Computed values

According to r2SCAN, pyrite-type gold diantimonide (001) (6.8 Å thin film) has a work function of 4.67 eV.

According to PBEsol, a (110) thin film of AlCu (approximately 8 Å thick, with In on the outermost Al sites) has a work function of 4.13 eV.

According to PBEsol, hexagonal molybdenum phosphide (11-20) (8.0 Å thin film) (remark: doubtful: it includes the strain energy of another functional's geometry) has a surface energy of 2.75 J/m2.

At the PW91 level, AlBN2 (11-20) (P3m1, no. 156) (4.3 Å thin film) (remark: doubtful: it includes the strain energy of another functional's geometry) shows a surface energy of 1.47 J/m2.

According to PBEsol, ordered Hf0.5Ti0.5Si (100) (Pmn2_1, no. 31) (7.4 Å thin film) has a density of states within about 0.2 eV of the Fermi level of 0.594 states/eV per atom.

According to HSE06@PBE, MgZn2Te3 (Imm2) has a calculated smallest direct gap of 2.367 eV.

At the r2SCAN level, a (111) thin film of copper (Cu) (approximately 10 Å thick, with Ni on the outermost Cu sites) (remark: doubtful) shows a spin polarisation near the Fermi level of -57.41 % and a largest spin moment on one atom of 0.799 μB.

At the LDA level, cubic gallium nitride (110) (7.9 Å thin film) (remark: doubtful: it includes the strain energy of another functional's geometry) shows a surface energy of 2.39 J/m2.

At the MACE-MPA-0 (machine-learned potential) level, Fe2CoAl (P4/mmm, no. 123) (remark: doubtful: it relaxed to a cell whose proportions differ from the given one's by over 8%) shows an elastic constant C44 of 135.1 GPa.

At the PET-OMat-S (machine-learned potential) level, Co2NiCu (C2/m, no. 12) shows a volume of 11.1 Å³/atom.

According to PBEsol, ordered Ta0.5Nb1.5Mo (11-20) (P-3m1, no. 164) (4.6 Å thin film) has a calculated band gap of 0.00 eV.

At the LDA level, the (11-20) surface of Ga3P2As (P3m1) (7.8 Å film) shows an electron affinity of 4.26 eV.

According to SevenNet-l3i5 (machine-learned potential), a neutral Zr vacancy in ZrMoN2 (P-6m2) (32-atom cell, from the pure elements) has a defect formation energy of 2.75 eV.

According to r2SCAN, GaAl5 (100) (C2/m, no. 12) (18.1 Å thin film) has a density of states within about 0.2 eV of the Fermi level of 0.412 states/eV per atom.

At the PBE level, In3Al2As2Sb3 (100) (Imm2, no. 44) (4.4 Å thin film) shows a surface energy of 0.37 J/m2.

According to SevenNet-0 (machine-learned potential), BaCaSn2O6 (Fm-3m, no. 225) has a volume of 14.1 Å³/atom.

At the LDA level, the (100) surface of BaCuTeF (P4/nmm) (8.6 Å film) shows an ionization energy of 3.47 eV.

At the PBE+D3 level, a free-standing 2D crystal of LaOBiS2 (P4/nmm, no. 129) (2L) shows a cleavage energy of 0.75 J/m2.

According to EAM (force field), CoAl2 (10-10) (P-3m1, no. 164) (4.8 Å thin film) has a surface energy of 2.05 J/m2.

At the HSE06@PBE level, a free-standing 2D crystal of Au2WS4 (P-42m, no. 111) (3L) shows a calculated band gap of 1.44 eV.

According to PBE, the (100) surface of tetragonal SrTiO3 (I4/mcm) (5.6 Å film) has an ionization energy of 5.44 eV. Experiment gives SrTiO3 (cubic perovskite, Pm-3m) an ionisation energy of 7.5 eV ((001) face, photoelectron spectroscopy).

According to HSE06@PBE, PbCdSeTe (11-20) (R3m, no. 160) (6.5 Å thin film) has a calculated smallest direct gap of 2.407 eV.

At the r2SCAN level, CoFe (001) (Cmme, no. 67) (7.9 Å thin film) shows a density of states within about 0.2 eV of the Fermi level of 0.780 states/eV per atom, a spin polarisation near the Fermi level of -67.10 % and a largest spin moment on one atom of 2.873 μB.

According to EAM (force field), Fe2CoPd (P4/mmm, no. 123) has a shear modulus (Hill average) of 40.70 GPa, a Young's modulus (Hill average) of 112.6 GPa, an elastic constant C11 of 224.3 GPa, an elastic constant C12 of 126.0 GPa, an elastic constant C13 of 158.6 GPa and an elastic constant C33 of 155.8 GPa.

According to PBEsol, TiGe2O6 (C2, no. 5) has a shortest distance between two atoms of 1.756 Å.

According to PET-OMat-S (machine-learned potential), P substituting for S (PS) (site 1 of 2) in Cd3SSe2 (Cm, no. 8) (1/6 substitution) has a substitution energy of 1.65 eV.

At the PBEsol level, the (110) surface of zinc-blende InP (F-43m) (10.4 Å film) shows an electron affinity of 4.19 eV. Experiment gives it an electron affinity of 4.4 eV ((110) face, derived from the photoelectric threshold).

According to HSE06@PBE, ordered Cd0.5Hg0.5S (11-20) (R3m, no. 160) (8.3 Å thin film) has an electron affinity of 4.39 eV.

At the PBE level, PtNiTe2 (10-10) (P-3m1, no. 164) (14.5 Å thin film) shows a surface energy of 0.40 J/m2.

At the PBE level, Cs6InAs3 (P2_1/m, no. 11) shows a lattice constant a of 10.83 Å, a lattice constant b of 6.463 Å, a lattice constant c of 12.47 Å, a density of 4.415 g/cm³, a mean distance to the nearest neighbour of 3.283 Å and a β of the conventional cell of 101.6 °. Measurements on it find a = 10.469, b = 6.356, c = 12.208 Å (diffraction structure determination, on the paper's own axes).

At the r2SCAN level, CdI2-type palladium ditelluride (10-10) (10.6 Å thin film) (remark: doubtful) shows a density of states within about 0.2 eV of the Fermi level of 0.280 states/eV per atom.

At the PET-OMat-S (machine-learned potential) level, a neutral Na vacancy defect (VNa) in B1 sodium chloride (54-atom simulation cell, Cl-rich chemical potentials) shows a defect formation energy of -1.16 eV.